## ScRh4Sn6 (space group I-42m)
r²SCAN results
volume: 20.8 Å³ per atom

## hexagonal Ce4OS6 (space group #186)
r²SCAN results
volume: 22.1 Å³ per atom

## LaPt3B (space group P4mm)
r²SCAN results
volume: 16.8 Å³ per atom

## Sr3Y2O6 (space group I4/mmm)
r²SCAN results
volume: 17.1 Å³ per atom

## RbSrVBr6 (space group P-31c)
r²SCAN+U+rVV10 results
volume: 36.0 Å³ per atom

## tetragonal FeIr4Al5 (space group #123)
r²SCAN results
volume: 13.0 Å³ per atom

## Ce2Y3PuS6 (space group C2/m)
r²SCAN results
volume: 22.4 Å³ per atom

## monoclinic Ba2(ClO2)4·7H2O (space group #15)
r²SCAN+rVV10 results
volume: 10.9 Å³ per atom
observed: volume = 11.38 Å³/atom (150 K, diffraction)